{"compound": "NaBaMg2Cl7", "space_group": "Imma", "method": "r²SCAN+rVV10", "atomic volume [Å³/atom]": 25.0}
{"compound": "Pa2CaCO4", "space_group": "R-3m", "method": "r2SCAN", "atomic volume [Å³/atom]": 14.4}
{"compound": "AlNi8Zr7As8", "space_group": "Pm", "method": "r2SCAN", "atomic volume [Å³/atom]": 15.3}
{"compound": "Cu2K4Te2S", "space_group": "Pbcn", "method": "r2SCAN", "atomic volume [Å³/atom]": 36.5}
{"compound": "Hf7Y2N10", "space_group": "C2/m", "method": "r2SCAN", "atomic volume [Å³/atom]": 13.5}
{"compound": "AgBO2", "space_group": "Cc", "method": "HSE06", "atomic volume [Å³/atom]": 15.7}
{"compound": "Gd3NTe3", "space_group": "Pnma", "method": "r²SCAN+rVV10", "atomic volume [Å³/atom]": 27.9}
{"compound": "AcSe", "space_group": "Fm-3m", "method": "r²SCAN+rVV10", "atomic volume [Å³/atom]": 31.1}
{"compound": "NaSrSiTe3", "space_group": "C2/m", "method": "r2SCAN", "atomic volume [Å³/atom]": 35.2}
{"compound": "Al16GaAg15Se24S8", "space_group": "P1", "system": "without spin polarization", "method": "r²SCANh", "atomic volume [Å³/atom]": 23.8}
{"compound": "PtZn3", "space_group": "Pm-3m", "method": "r2SCAN", "atomic volume [Å³/atom]": 14.0}
{"compound": "X1-Lu2SiO5", "method": "r2SCAN", "atomic volume [Å³/atom]": 12.2, "experimental value": "volume = 12.04 Å³/atom (diffraction)"}